## W5Ta in P-3m1, #164
LAK results
DOS within ~0.2 eV of EF: 0.305 states/eV per atom

## Al2ScSn in P4/mmm, on the lattice of Mg2ScSn
rSCAN results
DOS within ~0.2 eV of EF: 0.503 states/eV per atom

## InCuAg in I4mm, #107, -3% biaxial strain in the (100) plane
r2SCAN+SOC results
DOS within ~0.2 eV of EF: 0.236 states/eV per atom
mean Fermi velocity ⟨vF⟩: 12.12 10⁵ m/s
strain energy per atom: 0.973 meV atom⁻¹
mean biaxial stress (tension positive): -0.552 GPa

## Al2MoVN4 in P3m1
hybrid DFT (HSE06) results
DOS within ~0.2 eV of EF: 0.194 states/eV per atom

## GaCu2Mg in P4/mmm, #123, +2.4% shear strain between [100] and [001]
DFT-PBEsol results
DOS within ~0.2 eV of EF: 0.272 states/eV per atom
mean Fermi velocity ⟨vF⟩: 10.65 10⁵ m/s
strain energy per atom: 1.594 meV atom⁻¹
tangential stress: 1.545 GPa

## Si5CGe4 in I-4m2, +3.6% shear strain between [110] and [001]
DFT-PBEsol results
DOS within ~0.2 eV of EF: 0.091 states/eV per atom
strain energy per atom: 5.562 meV atom⁻¹
tangential stress: 2.653 GPa

## cubic Heusler GaMn3
hybrid DFT (HSE06) results
remark: not the ground state
DOS within ~0.2 eV of EF: 0.514 states/eV per atom
spin polarization near the Fermi level: -58.46 %
maximum spin magnetic moment on a single atom: 4.351 μB
experiment: GaMn3 (I4/mmm): ordered moment = 3 μB (powder, for Mn, neutron diffraction)

## AlGa2BSb4 in P3m1, #156, -2% biaxial strain in the (0001) plane
DFT-PBEsol results
DOS within ~0.2 eV of EF: 0.081 states/eV per atom
strain energy per atom: 8.693 meV atom⁻¹
mean biaxial stress (tension positive): -2.736 GPa

## Ag2RuSc3 in P4/mmm, #123, -1% uniaxial strain along [001]
rev-vdW-DF2 results
DOS within ~0.2 eV of EF: 0.673 states/eV per atom
strain energy per atom: 0.498 meV atom⁻¹
uniaxial stress (+ tensile, − compressive): -0.870 GPa

## NbIrLi in P-62m, on the lattice of NbIrZn
hybrid DFT (HSE06) results
remark: doubtful
DOS within ~0.2 eV of EF: 0.630 states/eV per atom

## Ni2AuAgSr2Si4 in C222, #21
r2SCAN+rVV10 results
DOS within ~0.2 eV of EF: 0.520 states/eV per atom

## Ir3PtAl4 in P4/mmm
hybrid DFT (HSE06) results
DOS within ~0.2 eV of EF: 0.134 states/eV per atom